Li2OsCl6 (space group R-3), sheet, 2 layers | rVV10 | cleavage energy 0.28 J/m2
tetragonal BaZnTiSe4 (space group P4/nbm, tetragonal) | r2SCAN+D3(BJ)+SOC (remark: doubtful: it includes the strain energy of another functional's geometry) | energy of formation -1.45 eV/atom
RaAg2SiSe4 (space group I222) | GGA-PBEsol | mean electron mass 0.20 m_e
InGaZnO4 (space group R3m), (11-20) surface, 5.0 Å film | HSE06+D3(BJ) (remark: doubtful: the cells may differ in a second way, such as a distortion that only some of them made, so their differences needn't come from the stated change) | calculated smallest direct gap 2.630 eV; vs expt.: bulk InGaZnO4 (R-3m): band gap 3.27 eV (powder, optical gap)
trigonal Nb5WC3 (space group P3m1, trigonal), Mo on the W site (Mo_W), sublattice concentration 1/4 | PET-OMat-S (machine-learned potential) | substitution energy -0.12 eV
tetragonal CaIr2Sn2 (space group P4/nmm, tetragonal), neutral Ir vacancy (V_Ir) (4-fold site), 30-atom supercell, referenced to the pure elements | r2SCAN+SOC (remark: doubtful: it includes the strain energy of another functional's geometry) | defect formation energy 0.57 eV
TaNb3C2N2 (space group P-6m2) | HSE | calculated band gap 0.00 eV
tetragonal Ba2Ag4SnGe3 (space group P-4m2, tetragonal) | r2SCAN+SOC | density of states within about 0.4 eV of the Fermi level 0.481 states/eV per atom
cubic Ca6MoO8 (space group Fm-3m, cubic), neutral O vacancy (V_O) (6-fold site), 30-atom supercell, referenced to the pure elements | GGA-PBEsol | defect formation energy 7.01 eV
monoclinic Zr3Ni8Al (space group Cm, monoclinic) | HSEsol | density of states within about 0.4 eV of the Fermi level 0.496 states/eV per atom
hexagonal lead selenide (space group P6_3/mmc, hexagonal) | HSE12+SOC | calculated smallest direct gap 0.303 eV; vs expt.: PbSe (rocksalt, Fm-3m): smallest direct gap 0.29 eV (300 K, direct)
monoclinic CuBi3O6(110) surface (space group P2/m, monoclinic), 12.6 Å thin film | r2SCAN+D4 | electron affinity 4.80 eV
cubic dimagnesium carbide (space group Fm-3m, cubic), Ge on the Mg site (Ge_Mg), sublattice concentration 1/32 | GGA-PBEsol (remark: doubtful: the moment doesn't fit the electron count, so bands are partly filled on this k-mesh) | net spin moment of the cell 0.917 μB | largest spin moment on one atom 0.009 μB
trigonal BaSrPt (space group P3m1, trigonal), neutral Ba vacancy (V_Ba), 27 atoms per supercell | rMS-RPBEl | density of states within about 0.4 eV of the Fermi level 0.519 states/eV per atom
trigonal Ru3Rh2Co5 (space group P3m1, trigonal) | MACE-MPA-0 (machine-learned potential) | elastic constant C44 97.35 GPa | Poisson's ratio (Hill average) 0.281
tetragonal VRuCoGa (space group P4mm, tetragonal) | MVS | density of states within about 0.2 eV of the Fermi level 0.608 states/eV per atom | mean Fermi velocity 1.896 10⁵ m/s | spin polarisation near the Fermi level 81.10 % | largest spin moment on one atom 1.064 μB
monoclinic Ba2SnTe3(001) surface (space group C2/c, monoclinic), 13.6 Å thin film | HISS | electron affinity 2.05 eV
orthorhombic V4Pd(100) surface (space group Fmmm, orthorhombic), 6.1 Å thin film | GGA-PBEsol | density of states within about 0.2 eV of the Fermi level 1.133 states/eV per atom | spin polarisation near the Fermi level 8.77 % | largest spin moment on one atom 1.233 μB
tetragonal Au4Ag (space group I4/m, tetragonal) | PET-MAD-S 1.6 (machine-learned potential) | elastic constant C44 29.65 GPa | Poisson's ratio (Hill average) 0.403
cubic NaAu3TiTe4 (space group P-43m, cubic) | GGA-PBEsol | bulk modulus 42 GPa
monoclinic Cd2Zn2Se3Te (space group C2, monoclinic), I on the Te site (I_Te), sublattice concentration 1/4 | r²SCAN | lattice constant a 13.32 Å | lattice constant b 6.068 Å | lattice constant c 6.083 Å | mean distance from the doped site to its 4 nearest neighbours 2.948 Å | change in volume per atom 1.847 %
Ba2Pd6GeAs (space group R-3m), neutral B interstitial, 30-atom cell | BLYP | density of states within about 0.4 eV of the Fermi level 0.363 states/eV per atom
monoclinic Mg2TaN3(010) surface (space group C2/m, monoclinic), 13.9 Å thin film | LDA (remark: doubtful: it includes the strain energy of another functional's geometry) | surface energy 3.52 J/m2
In2SeS, neutral Se vacancy in a sheet, 32-atom cell | WC (remark: doubtful) | ionization energy 5.66 eV
rhombohedral Ge2Te3 (space group R-3m, rhombohedral) | rev-vdW-DF2 | volume 27.3 Å³/atom
trigonal Sc2CuGa3(11-20) surface (space group P3m1, trigonal), 10.5 Å thin film | HSE | calculated band gap 0.00 eV
tetragonal Sr2PdGa10 (space group I4/mmm, tetragonal), Na on the Sr site (Na_Sr), sublattice concentration 1/4 | r²SCAN | lattice constant a 4.361 Å | lattice constant c 27.04 Å | mean distance from the doped site to its 16 nearest neighbours 3.384 Å | change in volume per atom -0.854 %
MgAg8In2 (space group C2/m), (100) surface, 13.9 Å film | MS-PBEl | work function 4.03 eV
V2WRh (space group P4/mmm), Ru substituting for Rh, 1 in 8 | GGA-PBEsol | density of states within about 0.4 eV of the Fermi level 1.023 states/eV per atom
orthorhombic Ca6IrAg5(100) surface (space group Cmmm, orthorhombic), 7.6 Å thin film | N12 (remark: doubtful: it includes the strain energy of another functional's geometry) | surface energy 0.66 J/m2
monoclinic TeSe2 (space group C2/m, monoclinic) | evGW0@r2SCAN | calculated smallest direct gap 1.106 eV
SnGe2SeTe2 (space group Cm), (010) surface, 4.2 Å film | HSE | calculated smallest direct gap 1.254 eV